Simulation summary

LiSSb (space group P4/nmm, tetragonal) by r²SCAN+rVV10 -> magnetization M 0.00 μB per atom
AgGaSe4Zn2 (space group I-42m, tetragonal) by r²SCAN with the gap of HSE06, with independent particles -> largest principal refractive index at 1550 nm 2.60
Bi5Hg2In(11-1) surface (space group Cm, monoclinic) by r²SCAN+rVV10 (remark: perhaps lowered by a distortion) -> surface energy 0.43 J m-2
CdCu2Se2SnTe2 (space group Fmm2, orthorhombic) by HSE06 -> calculated min. direct gap 0.49 eV
BiInTe (space group Pbam) by HSE06 -> calculated min. direct gap 0.77 eV
AlCuHg2Te4 (space group I-4, tetragonal) by r²SCAN+rVV10 -> modulus of rigidity 19 GPa, Young's modulus (Y) 51 GPa
SeSi (space group Cmc21, orthorhombic) by ensemble Monte Carlo (on r²SCAN's valleys corrected by HSE06) (remark: with imaginary phonons left out) -> electron drift velocity under an applied field of 100 kV/cm 0.76 10⁷ cm/s
Ti5ON4 (space group Immm) by r²SCAN+DMFT at 600 K with no U on the anions -> DMFT optical spectral weight below 0.5 eV relative to band theory 87 %, visible light transmittance of a 10 nm metal film (DMFT) 60 %, DMFT solar absorptance of a flat surface 23.7 %, α_DMFT(λ = 5000 nm) 68.0 per μm, DMFT reflectance at 5000 nm 97 %, band gap in the paramagnetic state (DMFT optics) 0.0 eV
O9Ta2Zn4 (space group P-3c1, trigonal) by TASK -> calculated E_g^dir − E_g (TASK) 0.07 eV
monoclinic LaO4Ta (space group P21/c, monoclinic) by r²SCANh -> ε(0) 53.3; vs lab value: static permittivity = 21.2 (monoclinic P21/c, ceramic, 300 K, infrared reflectivity fit)
NbW4(12-35) surface (space group R-3m, rhombohedral) by r²SCAN -> surface energy 3.56 J m-2
CaHfO3 (space group R3c, rhombohedral) by r²SCAN -> bulk elastic modulus 165 GPa